| Compound | Space group | Case | Theory | Remark | Result | experiment |
|---|---|---|---|---|---|---|
| Cd2HgZn3Se6 | P3m1 | - | Stillinger-Weber (force field) | - | cell volume per atom 25 Å³/atom | - |
| Mo₄Al₃ | I4/mmm | - | MS0 | - | cell volume per atom 15 Å³/atom | - |
| BaAl2S4 | I422 | - | PET-OMat-S (machine-learned potential) | - | modulus of rigidity (Hill average) 17.85 GPa; Hill Young's modulus EH 45.10 GPa; C11 49.97 GPa; C12 18.43 GPa; C13 15.59 GPa; C33 96.04 GPa | - |
| La₂Ru₃Pt | R-3m | - | r²SCAN | - | formation energy per atom -0.4 eV/atom | - |
| PbHgSSe | P3m1 | - | GLLB-SC | - | theoretical smallest direct gap 1.704 eV | - |
| TiPtRu₂ | P4/mmm | - | r²SCAN | - | intrinsic resistivity at 300 K 20 uOhm cm | - |
| gamma'-molybdenum monocarbide | - | at 8 GPa | r²SCAN | - | ΔV/V -2.128 % | - |
| MgVSn | P4/nmm | at 4 GPa | HSE | - | D(E) averaged from about 0.2 eV below to about 0.2 eV above EF 0.456 states/eV per atom | - |
| Ti₂ZnN MAX phase | - | - | LDA | - | frequency of the lowest Γ-point optical mode (negative values denote imaginary frequencies) 90.83 cm^-1 | - |
| NbPSe | Immm | - | GGA-PBEsol | - | lattice parameter a 3.429 Å; cell length b 4.806 Å; cell length c 12.40 Å; ρ 6.596 g/cm³; average nearest-neighbour interatomic distance 2.507 Å | a = 3.462, b = 4.821, c = 12.33 Å (diffraction, on the paper's own axes) |
| Ti₃Ag | Pm-3n | -3% biaxial strain in the (001) plane, other dimensions held | PET-OMat-S (machine-learned potential) | without LO-TO splitting | highest phonon wavenumber at q = 0 (without LO–TO splitting) 310 cm^-1 | - |
| InAlS₂ | C2/c | - | GGA-PBEsol | - | ρ 3.668 g/cm³; average nearest-neighbour interatomic distance 2.431 Å; lattice parameter a 9.815 Å; cell length b 8.057 Å; cell length c 5.886 Å; β (conventional cell) 126.8 deg | - |
| Cu2SbAsS8 | C2 | - | r²SCAN+D3(BJ) | - | mean bond length between the As site and its 4 nearest neighbours 2.169 Å | - |
| MgZnO₂ | R3m | -4.5% uniaxial strain along [11-20], other dimensions held | rigid-ion Morse (force field) | - | strain energy 16.11 meV atom⁻¹; σ (uniaxial, tension positive) -9.934 GPa | - |
| HfAlSe | P4/nmm | - | MACE-MPA-0 (machine-learned potential) | - | formation energy per atom -0.8 eV/atom | - |
| Cs3TlF4 | R3m | +2% biaxial strain in the (0001) plane, other dimensions held | GGA-PBEsol | - | frequency of the lowest Γ-point optical mode (negative values denote imaginary frequencies) 36.18 cm^-1 | - |
| TaIrRhIn | I-4m2 | - | PBEsol+DMFT | - | largest persistent d-electron local moment in the paramagnet 0.056 Bohr magnetons; largest instantaneous d-electron local moment 1.202 Bohr magnetons; quasiparticle mass enhancement 1.038 | - |
| Ga4PAs2Sb | I-42m | - | PET-OMat-S (machine-learned potential) | - | frequency of the lowest Γ-point optical mode (negative values denote imaginary frequencies) 73.30 cm^-1; Tr(κL)/3 at room temperature 19.61 W/mK; κL perpendicular to c at room temperature 20.24 W/mK; lattice contribution to the c-axis thermal conductivity at room temperature 18.35 W/mK; average κL at room temperature (isotopically pure) 20.00 W/mK | - |
| Ge3C | R-3m | +1.6% biaxial strain in the (0001) plane | AM05 | - | D(E) averaged from about 0.2 eV below to about 0.2 eV above EF 0.068 states/eV per atom | - |
| Ge₂AlTaO₆ | Pmm2 | - | GGA-PBEsol | - | frequency of the lowest Γ-point optical mode (negative values denote imaginary frequencies) -228.0 cm^-1; average electronic part of the relative permittivity 6.134; isotropically averaged refractive index n(λ → ∞) 2.477 | - |
| TaSi₂C₃ | P3m1 | +2% uniaxial strain along [0001], other dimensions held | r²SCAN | - | frequency of the lowest Γ-point optical mode (negative values denote imaginary frequencies) 99.29 cm^-1 | - |
| Cu2IrGa | P4/mmm | - | PET-OMAD-S (machine-learned potential) | - | cell volume per atom 13 Å³/atom | - |
| Na₂ThAs₂ | P-3m1 | - | r²SCAN | - | frequency of the lowest Γ-point optical mode (negative values denote imaginary frequencies) 103.7 cm^-1; average electronic part of the relative permittivity 8.684; isotropically averaged refractive index n(λ → ∞) 2.947 | - |
| Mg3ZnSi4As8 | P1 | - | GGA-PBEsol | - | polycrystalline longitudinal sound velocity 5.199 km/s; shear sound speed (polycrystalline) 2.773 km/s; ΘD (elastic) 324.8 K | - |
| In₄As₃Sb | R3m | - | r²SCAN | - | cell volume per atom 30 Å³/atom | - |
| BaSrN6Cl2 | Pm | - | r²SCAN | - | formation energy per atom -1.0 eV/atom | - |
| L12 Pt₃Ag | - | +1% uniaxial strain along [110] | HSE | doubtful | D(E) averaged from about 0.2 eV below to about 0.2 eV above EF 0.641 states/eV per atom | - |
| TiCoSi | P-62m | -1.2% uniaxial strain along [11-20] | r²SCAN | without LO-TO splitting | highest phonon wavenumber at q = 0 (without LO–TO splitting) 458 cm^-1 | - |
| Si₅C | P3m1 | -0.8% biaxial strain in the (0001) plane | r²SCAN | - | frequency of the lowest Γ-point optical mode (negative values denote imaginary frequencies) 108.9 cm^-1 | - |
| Pb₃MgSe₂Te₂ | R3m | +2% biaxial strain in the (10-10) plane | DSH+SOC | - | theoretical VBM–CBM gap 0.4 eV | - |
| WNbC₂ | P31m | - | HSE | - | theoretical VBM–CBM gap 0.0 eV | - |
| Ag₂CdSiTe₄ | I-42m | - | SCAN+rVV10 | - | cell volume per atom 31 Å³/atom | - |